Calculated properties

Task: estimate the hybrid DFT (HSE06) result for Hf2LuO4N [Cmcm].
Answer: calculated VBM–CBM gap 5.20 eV

Task: estimate the hybrid DFT (HSE06) result for chalcopyrite SnMgAs2.
Answer: calculated VBM–CBM gap 1.24 eV

Q: What does PBE0 give for Ba7Ca8Be(O2)16 [P1] (no spin)?
A: The average volume per atom is 14.7 Å³ per atom.

Task: estimate the DFT (r2SCAN) result for CuIr2B [P63/mmc].
Answer: density 16.02 g/cm^3, cohesive energy per atom 6.20 eV atom⁻¹ and D(E_F) 0.382 per eV per atom

Task: estimate the DFT (r2SCAN) result for GdLa17O24Cl6 [P2/m].
Answer: average volume per atom 19.4 Å³ per atom

Task: estimate the DFT (r2SCAN) result for MnSn [P6/mmm].
Answer: incompressibility 63 GPa

Q: What does DFT (r2SCAN) give for the (10-11) surface of Ti7N8 [R3m]?
A: The γ_surf is 1.33 J/m2.

Q: What does hybrid DFT (HSE06) give for BiRhS [P213]?
A: The calculated VBM–CBM gap is 0.94 eV.

Task: estimate the GW (G0W0@r²SCAN) result for indium monoselenide (InSe) [P-3m1] (start: r²SCAN).
Answer: calculated VBM–CBM gap 1.26 eV
Measurements on InSe (layered bulk crystal, polytype not specified, R3m) find a band gap of 1.35 eV (optical transmission).

Q: What does r²SCAN+D4 give for Sb8Te [R3]?
A: The density is 6.44 g/cm^3, the energy relative to competing phases is 25 meV atom⁻¹ and the D(E_F) is 0.02 per eV per atom.

Q: What does hybrid DFT (HSE06) give for Tl2GeO3 [P-1]?
A: The magnetization M is 0.00 μB per atom.

Task: estimate the DFT (r2SCAN) result for v(In)[0] in Ti4Cr2In2N5 [P-3m1].
Answer: total magnetic moment difference (cell with one vacancy minus perfect cell) 0.31 Bohr magnetons

Q: What does derived from HSE06, and from the study of doping limits (r²SCAN, against HSE06's band edges) give for Cu3La3Sb4 [I-43d]?
A: The energy difference between the n-type and p-type doping limits is 1.03 eV.

Task: estimate the a fit to the RPA's screening (on r²SCAN's bands) result for CdZn4Te4S [Imm2].
Answer: inverse screening radius 1.18 Å⁻¹

Q: What does DFT (r2SCAN) give for the (10-10) surface of Zr2Co3Al [P63/mmc]?
A: The γ_surf is 2.31 J/m2.

Q: What does hybrid DFT (HSE06) give for Bi2W2O9 [Pbcn]?
A: The calculated min. direct gap is 3.63 eV and the calculated band gap in the presence of spin-orbit coupling is 3.50 eV.
Experimentally, Bi2W2O9 (aurivillius-like) has a band gap of 3.0 eV.

Task: estimate the PET-MAD, on structures that it relaxed and DFT didn't result for the (01-12) surface plane of Zn32CuSe32 [R3m] (remark: on the first side of (01−12), C next to Cu, H to Cu and Zn).
Answer: MLIP energy of adjacent coadsorbed CH4 fragments (MLIP-relaxed structures) 1.03 eV

Task: estimate the HSEsol result for Ga14ZnGeN16 [P-4m2].
Answer: calculated VBM–CBM gap 1.81 eV

Q: What does r²SCAN+rVV10 give for the (310) surface plane of AlInTe2 [I4/mcm]?
A: The γ_surf is 0.34 J/m2.

Q: What does DFT (r2SCAN) give for CrTi2B6 [P6/mmm]?
A: The magnetization M is 0.22 μB per atom.

Task: estimate the r²SCAN+rVV10 result for zirconium trisulfide (ZrS3) [P21/m].
Answer: incompressibility 43 GPa

Q: What does HSE06+D3 give for WBS3 [R3m]?
A: The calculated min. direct gap is 2.68 eV, the calculated band gap in the presence of spin-orbit coupling is 1.53 eV, the density is 6.30 g/cm^3 and the energy relative to competing phases is 15 meV atom⁻¹.

Q: What does r²SCAN+rVV10 give for Ge2Te5 [R-3m]?
A: The average volume per atom is 28.3 Å³ per atom.

Task: estimate the DFT (r2SCAN) result for Mn2FeO5 [Cmcm].
Answer: density 4.71 g/cm^3, energy relative to competing phases 52 meV atom⁻¹, cohesive energy per atom 5.05 eV atom⁻¹ and D(E_F) 0.19 per eV per atom